DFT results

## tetragonal Ba-Ag-Al compound BaAg₂Al₂ in No. 139
GGA-PBE results
magnetic moment: 0.0 μB per atom

## Ni(ClO2)Cl2 in Pc
r2SCAN+U results
calculated density: 2.78 g/cc
energy relative to competing phases: 72 meV per atom

## tetragonal RaIBr in No. 129
HSE06 results
theoretical smallest direct gap: 4.56 eV

## monoclinic lithium bismuth iron sulfide (LiBi₂FeS₅) in No. 10
r²SCAN results
ΔH_f: -0.6 eV per atom

## monoclinic potassium palladium fluoride (K₂PdF₄) in No. 12
HSE06 results
theoretical smallest direct gap: 4.44 eV

## defect chalcopyrite Ga₂CdTe₄
r²SCAN results
average volume per atom: 33 Å3/atom
experiment: volume 31.32 Å³/atom (diffraction)

## monoclinic bismuth cobalt iron oxide (Bi₂CoFeO₆) in No. 13
r2SCAN+U results
ΔH_f: -1.4 eV per atom

## cotunnite-type SrH₂
GGA-PBE results
calculated density: 3.32 g/cc
energy relative to competing phases: -542 meV per atom
cohesive energy per atom: 2.59 eV per atom
experiment: density 3.26 g/cm³ (orthorhombic), cohesive energy 2.69 eV per atom

## orthorhombic AlLiSiS₄ in No. 23
HSEsol results
ΔH_f: -1.1 eV per atom

## tetragonal MgP₂O₆ in No. 121
r²SCAN results
calculated density: 1.72 g/cc
energy relative to competing phases: 60 meV per atom
cohesive energy per atom: 5.37 eV per atom
experiment: MgP2O6 (amorphous): density 2.43 g/cm³ (melt-quenched glass)

## orthorhombic Bi₂TeSe₂ in No. 62
r2SCAN+rVV10 results
calculated density: 7.67 g/cc
energy relative to competing phases: 39 meV per atom
cohesive energy per atom: 2.95 eV per atom
experiment: Bi2TeSe2 (tetradymite structure, R-3m): density 7.94 g/cm³ (from X-ray cell)

## orthorhombic Re-Ni-Ir compound ReNi₂Ir in No. 59
r²SCAN results
shear elastic modulus: 104 GPa
elastic modulus (E): 281 GPa

## tetragonal palladium mercury phosphide (Pd₅HgP) in No. 123
r²SCAN results
shear elastic modulus: 49 GPa
elastic modulus (E): 133 GPa

## Ag2PdCl6 in P-31m
DD-r2SCANH with spin-orbit coupling results
theoretical bandgap: 0.7 eV

## tetragonal lithium vanadium fluoride (LiVF₄) in No. 109
r2SCAN+rVV10 results
theoretical band gap volume deformation potential: 0.20 eV
pressure derivative of the band gap: -2.5 meV per GPa
theoretical hydrostatic deformation potential of the lowest direct gap (dE_g^dir/dlnV): -0.07 eV
relative increase in magnetic moments upon 1% volume expansion: 0.03 %

## trigonal lithium aluminum tungsten nitride (LiAlW₂N₄) in No. 164
GGA-PBE results
average volume per atom: 9 Å3/atom

## NaCu3Te2 in R-3m
r²SCAN results
calculated density: 6.29 g/cc
energy relative to competing phases: 55 meV per atom
cohesive energy per atom: 3.17 eV per atom

## tetragonal lithium strontium palladium hydride (LiSr₂PdH₅) in No. 123
HSE06 results
theoretical bandgap: 1.4 eV

## LaCo2 in Cmcm
GGA-PBE results
average volume per atom: 17 Å3/atom

## hexagonal sodium lithium nitride (NaLi₂N) in No. 194
AFQMC on cohesion (with the RPA's size correction) results
E_coh (AFQMC): 2.40 eV per atom
fraction of the cohesive energy due to electron correlation: 62 %

## YNi5 in P6/mmm
r2SCAN+rVV10 results
ΔH_f: -0.3 eV per atom
experiment: formation enthalpy -204 kJ/mol (298 K, aluminium solution calorimetry)

## Na3Co(BO3)2 in P-1
r²SCAN results
calculated density: 3.29 g/cc
energy relative to competing phases: 94 meV per atom
cohesive energy per atom: 5.17 eV per atom

## Cs2NiSnCl6 in Fm-3m
r2SCAN+rVV10 results
average volume per atom: 28 Å3/atom

## orthorhombic LuOF in No. 62
HSE06 results
theoretical smallest direct gap: 7.57 eV